We ran HSE06 on Sn3TiO8 in Immm ((001) in-plane biaxial strain of +1%) and found that its volume per atom is 12 Å³ per atom. When Ni2VTi2Zr3 in C2 is calculated with SG4, the volume per atom is 16 Å³ per atom. We ran PET-OMAD-S (machine-learned potential) on Hf3TiO8 in Pmmm (at 4.5 GPa) and found that its volume per atom is 10 Å³ per atom. Measurements on unstrained TiCaO3 (I4/mcm) find a volume of 11.76 Å³/atom (298 K, diffraction). When tetragonal TiCaO3 in I4/mcm ((001) in-plane biaxial strain of -4.5%) is calculated with rigid-ion Morse (force field), the volume per atom is 11 Å³ per atom. When WPt3S8 in C2/m is calculated with rev-vdW-DF2, the volume per atom is 19 Å³ per atom. We ran PBEsol on Ti2CoS4 in C2/m and found that its volume per atom is 15 Å³ per atom. As measured, unstrained AlTi3 (P63/mmc) has a volume of 16.72 Å³/atom (300 K, diffraction). We ran PBEsol on D019 AlTi3 ((10-10) in-plane biaxial strain of -1.2%) and found that its volume per atom is 16 Å³ per atom. When Pb2LiNaCl6 in R3 is calculated with MACE-MPA-0 (machine-learned potential), the volume per atom is 28 Å³ per atom. When CO2 (Pa-3) is measured, the volume is 14.82 Å³/atom (150 K, diffraction). We ran MACE-MPA-0+D3(BJ) (machine-learned potential) on CO2-III in Cmce and found that its volume per atom is 17 Å³ per atom. We ran PBEsol on ZnAuAs in F-43m and found that its volume per atom is 19 Å³ per atom. We ran r2SCAN on Ce2N2Cl5 in Cmmm (at 4 GPa) and found that its volume per atom is 24 Å³ per atom. When Al2Cu5 in I4/mmm (2.5 GPa) is calculated with PBEsol, the volume per atom is 12 Å³ per atom. When unstrained TiS2 (P-3m1) is measured, the volume is 18.96 Å³/atom (diffraction). We ran rev-vdW-DF2 on 1T-TiS2 in P-3m1 (-2% uniaxial strain along [0001]) and found that its volume per atom is 18 Å³ per atom. When NiPtIr2 in P4/mmm is calculated with PBEsol, the volume per atom is 13 Å³ per atom. We ran PBEsol on Ga7N3As3Sb in Imm2 (-1% uniaxial strain along [100]) and found that its volume per atom is 18 Å³ per atom. We ran PET-OMat-S (machine-learned potential) on Al2Te3 in C2/c and found that its volume per atom is 28 Å³ per atom.